Computed values

| Compound | Space group | System | measured | Theory | Remark | Result |
|---|---|---|---|---|---|---|
| Sc₂Al | P6₃/mmc | ε_biax = +1% in the (10-10) plane, all other strains zero | - | DFT (r2SCAN) | - | nearest-neighbor distance averaged over all atoms 2.927 Å; d_min(Al–first shell) 2.833 Å; longest Al bond length in the first coordination shell 3.249 Å |
| CoPt3Ni4 | P4/mmm | - | - | DFT (r2SCAN) | - | average DOS within approximately ±0.2 eV of the Fermi level 1.076 states/eV per atom; near-E_F spin polarization -65.79 %; maximum spin magnetic moment on a single atom 2.033 μ_B |
| MnPd₂PtNi₄ | P4/mmm | - | - | DFT (PBEsol) | without LO-TO splitting | highest Γ-point phonon frequency 263 cm⁻¹ |
| BeSnPAs | Cc | - | - | vdW-DF2 | - | computed band gap 0.68 eV |
| Zr₄Te₅S | C2/m | (010) in-plane biaxial strain of -1.5% | - | DFT (LDA) | doubtful | average DOS within approximately ±0.2 eV of the Fermi level 0.378 states/eV per atom |
| La₂Cu₄P₃ | I-4m2 | - | - | HISS+SOC | - | computed band gap 0.00 eV |
| Mg₂CdZn₂S₅ | I-4m2 | - | - | WC | - | formation energy per atom -1.10 eV/atom |
| Sn4SiCGe4 | P1 | - | - | GFN1-xTB (tight binding) | - | volume per atom 23.2 Å³/atom |
| divanadium carbide | P-3m1 | - | - | DFT (r2SCAN) | without LO-TO splitting | highest Γ-point phonon frequency 685 cm⁻¹ |
| UPt₂Ge₂ | P4/nmm | - | - | PBEsol+SOC | - | average DOS within approximately ±0.2 eV of the Fermi level 1.538 states/eV per atom; maximum spin magnetic moment on a single atom 1.632 μ_B; maximum absolute site-resolved orbital moment m_orb 2.702 μ_B |
| MgHg2Zn2Te5 | R3m | R3m order with 36% unlike pairs | - | DFT (r2SCAN) | - | m_h* (harmonic average over directions) 0.184 m_0; E − E(R3m order, 43% unlike pairs) 0.229 meV atom⁻¹ |
| naphthalene | P2₁/c | - | - | rVV10 | doubtful | m_h* (harmonic average over directions) 2.530 m_0 |
| Zr₂V₂C₃N | R-3m | - | - | hybrid DFT (HSE06) | - | computed band gap 0.00 eV |
| CrAu₃ | P6₃/mmc | up-up-down-down magnetic structure | - | DFT (r2SCAN) | - | magnetic moment 0.00 μ_B/atom |
| Sr4CaTe5 | R-3m | - | - | hybrid DFT (HSE06) | - | computed smallest direct gap 3.307 eV |
| AlB2-type CrB2 | P6/mmm | +3% biaxial strain in the (0001) plane, other dimensions held | unstrained CrB2 (hexagonal C32 (AlB2-type), P6/mmm): ordered moment 0.5 μB (single crystal, for Cr, neutron scattering) | BEEF-vdW | - | average DOS within approximately ±0.2 eV of the Fermi level 0.690 states/eV per atom; average electron speed at the Fermi level 2.831 10⁵ m/s; near-E_F spin polarization 54.82 %; maximum spin magnetic moment on a single atom 1.711 μ_B |
| V₃SnO₈ | P2 | - | - | rMS-RPBEl | - | magnetic moment 0.25 μ_B/atom |
| Ni₆CuAgGa₄ | I4/mmm | - | - | hybrid DFT (HSE06) | - | average DOS within approximately ±0.4 eV of the Fermi level 0.327 states/eV per atom |
| Cu₂In₅ | C2/m | - | - | hybrid DFT (HSE06) | - | computed band gap 0.00 eV |
| Sc₂Mn₂CSi₂ | C2/m | ferromagnetic | - | DFT (PBEsol) | - | volume per atom 13.6 Å³/atom |
| beta-CoGa | - | under 20 GPa pressure | - | DFT (PBEsol) | - | average DOS within approximately ±0.2 eV of the Fermi level 0.618 states/eV per atom; average electron speed at the Fermi level 2.866 10⁵ m/s |
| MnFe₂MgN | P4/mmm | (001) in-plane biaxial strain of -1% | - | DFT (r2SCAN) | doubtful: it relaxed to a cell whose proportions differ from the given one's by over 8% | magnetic moment 1.63 μ_B/atom |
| BaSrRhH₅ | Imm2 | uniaxial strain ε = -2.4% along [100] | - | DFT (r2SCAN) | - | electron effective mass m* 0.65 m_0 |
| B20 RuGe | - | uniaxial strain ε = -0.75% along [001] | unstrained RuGe (B20 cubic, P213): band gap 0.15 eV (ceramic, electrical resistivity) | r2SCAN0 | doubtful | computed band gap 1.36 eV |
| Fe₂Co₃Pt₄ | C2/m | - | - | SevenNet-0 (machine-learned potential) | - | min. optical phonon freq. at Γ (imag. as negative) 60.35 cm⁻¹ |
| chalcopyrite copper gallium telluride | I-42d | uniaxial strain ε = -0.5% along [110] | unstrained CuGaTe2 (chalcopyrite, I-42d): band gap 1.24 eV | DFT (PBEsol) | - | computed band gap 0.36 eV |
| AgCu2HfSe4 | I-42m | - | - | DFT (PBEsol) | - | volume per atom 23.1 Å³/atom |
| Co₂NiSn | P4/mmm | - | - | DFT (PBEsol) | doubtful: it relaxed to a cell whose proportions differ from the given one's by over 8%; without LO-TO splitting | highest Γ-point phonon frequency 273 cm⁻¹ |
| KTl₃I₄ | Cmmm | - | - | DFT (r2SCAN) | - | elastic Debye temperature θ_D 101.4 K |
| Ru₄CuNi | P3m1 | - | - | PET-OMat-S (machine-learned potential) | - | formation energy per atom 0.15 eV/atom |
| TaMo2S2Se4 | P3m1 | - | - | rev-vdW-DF2 | - | formation energy per atom -0.85 eV/atom |
| TiZr₃Ni₄ | Pmmm | - | - | DFT (r2SCAN) | - | calculated density 7.395 g/cc; nearest-neighbor distance averaged over all atoms 2.610 Å; unit-cell edge length a 3.152 Å; lattice constant b 4.315 Å; c lattice constant 9.183 Å; mean radius of the first coordination shell around the nickel site 2.826 Å |